{"formula": "cubic perovskite FeBaO3", "xc": "DFT (r2SCAN)", "near-Fermi-level density of states (DOS, window half-width ≈ 0.2 eV) [states/eV per atom]": 0.120, "largest single-site spin moment (m_max) [Bohr magnetons]": 3.402}
{"formula": "L10 PtV", "case": "+1.5% biaxial strain in the (100) plane", "xc": "DFT-PBEsol", "atomic volume [Å³/atom]": 14.1, "experiment": "unstrained PtV (P4/mmm): volume = 14.08 Å³/atom (diffraction)"}
{"formula": "PbCdF6", "sg": "R-3, no. 148", "xc": "DFT (LDA)", "remark": "doubtful: it includes the strain energy of another functional's geometry", "formation energy per atom [eV/atom]": -2.19}
{"formula": "ZnVSc2", "sg": "P4/mmm, no. 123", "case": "on the lattice of Sc2NbZn", "xc": "r²SCAN+rVV10", "near-Fermi-level density of states (DOS, window half-width ≈ 0.2 eV) [states/eV per atom]": 1.044}
{"formula": "IrAgTl2Cl6", "sg": "P-3m1, no. 164", "xc": "DFT (LDA)", "direction-averaged hole mass mh (harmonic mean) [m_0]": 2.132}
{"formula": "HP3-silicon(IV) sulfide", "case": "-4.5% uniaxial strain along [001], other dimensions held", "xc": "hybrid DFT (HSE06)", "computed minimum direct band gap [eV]": 4.079}
{"formula": "Ni2Nb3", "sg": "I4/mmm, no. 139", "xc": "DFT-PBEsol", "atomic volume [Å³/atom]": 14.8}
{"formula": "Ta4SbAs7", "sg": "P1", "xc": "SOGGA", "near-Fermi-level density of states (DOS, window half-width ≈ 0.4 eV) [states/eV per atom]": 0.142}
{"formula": "Cu4PtRh", "sg": "P4/mmm, no. 123", "xc": "DFT (r2SCAN)", "ρab (phonon-limited, 300 K) [μΩ·cm]": 6.939, "c-axis electron-phonon resistivity at 300 K [μΩ·cm]": 12.99, "dimensionless electron–phonon coupling λel-ph": 0.258, "electron mean free path (EMFP) at 300 K [nm]": 12.21}
{"formula": "CeNI", "sg": "P4/nmm, no. 129", "xc": "optB88-vdW", "atomic volume [Å³/atom]": 25.2}
{"formula": "strontium carbonate", "sg": "R3m, no. 160", "xc": "GAM", "formation energy per atom [eV/atom]": -2.13, "experiment": "SrCO3 (Pnma): formation enthalpy = -1220.1 kJ/mol (298 K)"}
{"formula": "zinc telluride", "sg": "P6422, no. 181", "case": "-1.2% biaxial strain in the (11-20) plane", "xc": "DFT (LDA)", "softest optical mode frequency at q = 0 (negative if unstable) [cm-1]": 44.32}
{"formula": "Al4ScSb3P2", "sg": "P1, no. 1", "xc": "DFT (LDA)", "direction-averaged hole mass mh (harmonic mean) [m_0]": 0.681, "ScAl4P5–ScAl4Sb5 mixing energy (I-4 endmembers as reference) [meV per atom]": 30.96}
{"formula": "Si6CGe5", "sg": "C2, no. 5", "xc": "DFT-PBEsol", "formation energy per atom [eV/atom]": 0.10}
{"formula": "La2InCuSi2", "sg": "P-6m2", "case": "on the lattice of La2AgCuSi2", "xc": "hybrid DFT (HSE06)", "near-Fermi-level density of states (DOS, window half-width ≈ 0.2 eV) [states/eV per atom]": 0.576}
{"formula": "NiSc2O", "sg": "R3m", "xc": "DFT-PBEsol", "Hill-averaged shear modulus GH [GPa]": 47.94, "E_VRH [GPa]": 128.2, "stiffness matrix element C11 [GPa]": 179.6, "stiffness matrix element C12 [GPa]": 102.1, "stiffness matrix element C13 [GPa]": 95.56, "stiffness matrix element C33 [GPa]": 239.2}